Calculated properties

GGA-PBEsol predicts that ScAlB2N4 (space group Pm) (uniaxial strain ε = -1% along [001]) has a lattice constant a of 4.447 Å, a lattice constant b of 2.878 Å, a lattice constant c of 5.301 Å, a density of 3.665 g/cm³, a mean distance to the nearest neighbour of 1.646 Å and a shortest distance from B to its first shell of neighbours of 1.511 Å. GGA-PBEsol predicts that a sheet of TaS2 has a lattice constant a of 3.296 Å, a mean distance to the nearest neighbour of 2.459 Å, a height between the outermost atoms of 3.113 Å, a shortest distance from Ta to its first shell of neighbours of 2.459 Å and a longest distance from Ta to its first shell of neighbours of 2.459 Å. GGA-PBE gives intermetallic GdHgPb (space group P63/mmc) a lattice constant a of 5.207 Å, a lattice constant c of 7.025 Å, a density of 11.38 g/cm³ and a mean distance to the nearest neighbour of 3.165 Å. GGA-PBE gives Pt2Mo-type VNi2 a lattice constant a of 2.532 Å, a lattice constant b of 3.565 Å, a lattice constant c of 7.613 Å, a density of 8.137 g/cm³ and a mean distance to the nearest neighbour of 2.524 Å. Experiment gives VNi2 (Immm) a = 2.559, b = 3.549, c = 7.641 Å (diffraction, on the paper's own axes).